| Formula | Symmetry | System | Method | Remark | Result | measured |
|---|---|---|---|---|---|---|
| rhombohedral In2B5N6P | No. 160 | - | HSE12s | - | volume 9.1 Å³ per atom | - |
| Au2ZnSiS2Te2 | C2 | - | PBEsol | - | shear modulus (Hill average) 18.75 GPa; Young's modulus (Hill average) 49.31 GPa; Poisson's ratio (Hill average) 0.315; longitudinal speed of sound in a polycrystal 3.258 km/s; transverse speed of sound in a polycrystal 1.695 km/s | - |
| triclinic CaSrSb4 | No. 2 | -0.5% biaxial strain parallel to (001) | PET-OMat-S (machine-learned potential) | without LO-TO splitting | highest zone-center phonon frequency 160 cm⁻¹ | - |
| K4SnPbSe2Te2 | Pm | - | mBEEF | - | calculated smallest direct gap 1.353 eV | - |
| tetragonal Pd2V3 | No. 139 | - | r2SCAN | - | resistivity from phonons at 300 K (in the basal plane) 18.07 μΩ cm; resistivity from phonons at 300 K (along c) 40.85 μΩ cm; electron-phonon coupling constant λ 0.427; electrons' mean free path at 300 K 5.522 nm | - |
| tetragonal CdTe | No. 136 | - | PET-MAD-S 1.6 (machine-learned potential) | - | mean lattice thermal conductivity at 300 K 2.043 W/(m K); lattice thermal conductivity across the c axis at 300 K 1.777 W/(m K); lattice thermal conductivity along the c axis at 300 K 2.574 W/(m K); mean lattice thermal conductivity at 300 K with a single isotope of each element 2.062 W/(m K) | CdTe (F-43m): thermal conductivity = 7.5 W/(m K) (300 K), thermal conductivity = 6.2 W/(m K); CdTe (sphalerite, F-43m): thermal conductivity = 5.85 W/(m K) (300 K) |
| Cr2InGaO8 | Imm2 | - | r2SCAN | - | lowest optical phonon at the zone centre (negative if imaginary) -281.9 cm⁻¹ | - |
| Na2Li2SnO4 | C2/m | -1.5% uniaxial strain along [100] | r2SCAN | - | lattice constant a 10.77 Å; lattice constant b 3.192 Å; lattice constant c 7.736 Å; density 3.843 g/cm³; mean distance to the nearest neighbour 2.035 Å; shortest distance from Sn to its first shell of neighbours 2.047 Å | - |